Computed values

GeSi3C3Sn [P3m1], +1.6% uniaxial strain along [11-20] by PET-OMat-S (machine-learned potential) => volume 14.3 Å³ per atom
LiF [Fm-3m] by DFT-LDA => volume 7.6 Å³ per atom [experiment: volume = 8.17 Å³/atom (diffraction)]